Computed values

- montroydite (mercuric oxide), +0.75% uniaxial strain along [100]: PBEsol+D3(BJ) (remark: doubtful: it relaxed to a cell whose proportions differ from the given one's by over 8%) average volume per atom 14.3 A^3/atom; vs experimental value: unstrained HgO (Pnma): volume 16.07 Å³/atom (diffraction)